At the PBEsol level, α-disodium disulfide (+2% uniaxial strain along [11-20]) shows a mean atomic volume of 22.1 A^3/atom. As measured, unstrained NaS (R-3m) has a volume of 26.23 Å³/atom (diffraction).
At the PBEsol level, NaSbTe2 (space group R-3m) shows a lowest ω_opt(Γ) (< 0 if imaginary) of 83.23 cm-1.